First-principles data

Mg5SeTe4 in #119, -3% (001) biaxial strain, out-of-plane dimension fixed | HSEsol | calculated Eg^dir 3.074 eV
W8AlGa3 in #71 | r²SCAN | mean separation ⟨d⟩ between gallium and its 10 closest neighbors 2.766 Å
SO3 in #14, biaxially strained by +1.5% in the (001) plane | r²SCAN+rVV10 | mean atomic volume 13 Å³ per atom; vs measured: unstrained SO3 (P21/c): volume 13.78 Å³/atom (diffraction)
MgSc2Cd in #123 | HSE | bulk modulus K 61 GPa
RePt3 in #139 | DFT-LDA | mean atomic volume 14 Å³ per atom
TiIn in #62 | r²SCAN | calculated energy band gap 0.0 eV
4H-ZnS, biaxially strained by +2.4% in the (0001) plane | PET-OMat-S (machine-learned potential) | mean atomic volume 21 Å³ per atom; vs measured: unstrained ZnS (4-layer polytype, P63mc): volume 19.81 Å³/atom (diffraction)
Y5SbBi4 in #71 | DFT-LDA (remark: doubtful: it includes the strain energy of another functional's geometry) | enthalpy of formation -1.0 eV per atom
orthorhombic Cu2GeSe3, biaxially strained by -0.5% in the (001) plane | PET-MAD-S 1.6 (machine-learned potential) | energy relative to the unstrained structure 0.227 meV/atom | mean biaxial stress (tension positive) -0.337 GPa
RbHgScF6 in #149 | vdW-DF-C09 | mean atomic volume 19 Å³ per atom
TaRuPt4 in #216 | HISS | N(E) within ~0.2 eV of EF 0.391 states/eV per atom | electron spin polarization in an energy window around EF -33.61 % | maximum local spin moment 2.263 μ_B
InS in #58, biaxially strained by -0.5% in the (001) plane | r²SCAN | distance from S to its farthest first-shell neighbor 2.559 Å | εzz (z normal to the (001) plane) 0.189 %
SrRh2As2 in #154, fixed SrRh2P2 cell | HSE12s | calculated energy band gap 0.3 eV
LiZrBi in #129, fixed ScZrBi cell | r²SCAN (remark: without LO-TO splitting) | ω_max(Γ) 239 cm⁻¹
FrScSe2 in #194 | AM05+SOC | directionally averaged hole effective mass (harmonic mean) 0.410 m_e
RhO2 in R-3m | vdW-DF2 | mean atomic volume 13 Å³ per atom
Sc4Ga3Si5 in #8 | GGA-PBEsol | bulk modulus K 91 GPa
BaTiS3 in #12, fixed BaHfS3 cell | PET-OMAD-S (machine-learned potential) | minimum optical phonon frequency ω_min at the Γ point (imaginary modes negative) -150.5 cm⁻¹
NbS2H in #160 | rev-vdW-DF2 | enthalpy of formation -1.0 eV per atom
Ga4SnSb2Te in #121, under 2 GPa | r²SCAN+rVV10+SOC | mean atomic volume 28 Å³ per atom
NaBaAs in #216 | GGA-PBEsol (remark: doubtful) | directionally averaged hole effective mass (harmonic mean) 1.055 m_e
Sb3O4I in #123 | r²SCAN | directionally averaged hole effective mass (harmonic mean) 0.618 m_e
Pb4SiGe3 in #156 | r²SCAN | N(E) within ~0.2 eV of EF 0.139 states/eV per atom
BeZn4S5 in #119, biaxially strained by -1.2% in the (001) plane | r²SCAN+D3(BJ) | orientationally averaged electronic relative permittivity εr,∞ 5.353 | mean long-wavelength refractive index 2.314 | birefringence n∥ − n⊥ relative to the optic axis 0.034